Computed values

tetragonal BST 50/50 (P4mm, #99), neutral Ti vacancy (VTi) (5-fold site), cell size N_atoms = 30 | DFT-PBE | mean outward NN displacement Δr around the defect 0.161 angstrom | displacement d_max of the most displaced host atom 0.252 angstrom
trigonal VSSe (P3m1, #156), 2D sheet, 1L | DFT (LDA) (remark: doubtful) | WF 5.06 eV
KH2N (P21/m) | DFT-r2SCAN | lattice constant a 4.541 angstrom | lattice parameter b 3.748 angstrom | lattice parameter c 6.156 angstrom [experimental value: a = 4.586, b = 3.904, c = 6.223 Å (on the paper's own axes)]
orthorhombic ordered Ta0.5Nb0.5(010) surface (Cmmm, #65), film thickness 18.5 Å | DFT-r2SCAN | WF 4.70 eV
Cd4S2SeTe (Cm), (010) surface, 6.4 Å film | PET-OMat-S+D3(BJ) (machine-learned potential) | surface energy σ 0.42 J/m²
cubic NiIr3 (Pm-3m, #221) | DFT-PBEsol | elastic Debye temperature θ_D 410.5 K
InAl2Sb3 (P3m1), (11-20) surface, 6.7 Å film | PBE0@PBE | electron affinity (EA) 4.18 eV
cubic zirconium(IV) carbide | DFT-PBE | D(E) averaged from about 0.4 eV below to about 0.4 eV above E_F 0.163 states/eV per atom
trigonal ordered HfS0.5Se1.5 (P3m1, #156), neutral S antisite on the Se site (SSe) (site 3 of 3), cell size N_atoms = 24 | DFT (LDA) | calculated maximum gap around the Fermi energy 0.285 eV | calculated energy of the lowest unoccupied state relative to the highest occupied state 0.285 eV [experimental value: undoped HfS0.5Se1.5 (alloy, P-3m1): band gap = 1.35 eV (300 K, optical absorption edge)]
orthorhombic Zr2PtNi (Amm2, #38) | PET-OMat-S (machine-learned potential) | volume 18.1 Å3/atom
monoclinic Ti3VO8 (C2/m, #12) | SevenNet-l3i5 (machine-learned potential) | volume 10.6 Å3/atom
orthorhombic titanium monosilicide(100) surface (Cmmm, #65), film thickness 7.3 Å | DFT-PBE | WF 3.88 eV